Calculations on N incorporated on the O sublattice in BaP2O4H4 (space group #68) (1-in-16 replacement) with r2SCAN+D4 (remark: doubtful: it includes the strain energy of another functional's geometry) yield a substitution energy of 5.29 eV.
Calculations on neutral Li at an interstitial site in CsMnTe2 (space group #2) (32-site supercell, all Δμ = 0 relative to the elemental phases) with PET-OMat-S (machine-learned potential) yield a formation energy E_f of -0.73 eV.
Experimentally, Al4CO4 (Cmc21) has a volume of 12.46 Å³/atom (diffraction). With MACE-MPA-0 (machine-learned potential), we obtain for Al4CO4 (space group #36) an atomic volume of 12.6 Å³/atom.
With HSE, we obtain for B substituting for C (next to 3 Hf and 3 Ti) in HfTi3C2Se2 (space group P3m1) (1 in 8) (remark: doubtful: it includes the strain energy of another functional's geometry) a substitution energy of 0.54 eV.
With SG4, we obtain for the (11-20) surface of Cd4S3Te (space group R3m) (4.2 Å film) an E_vac − E_CBM of 3.52 eV.
Calculations on Po3Se (space group #229) with RPA@r2SCAN yield a heat of formation of 0.08 eV/atom.
With HSE, we obtain for neutral H at an interstitial site in VMo3N4 (space group #187) (32-site supercell, all Δμ = 0 relative to the elemental phases) (remark: doubtful: it includes the strain energy of another functional's geometry) a formation energy E_f of 1.20 eV.
Calculations on RhSnTe (space group #14) with HSE yield a calculated E_gap of 0.52 eV.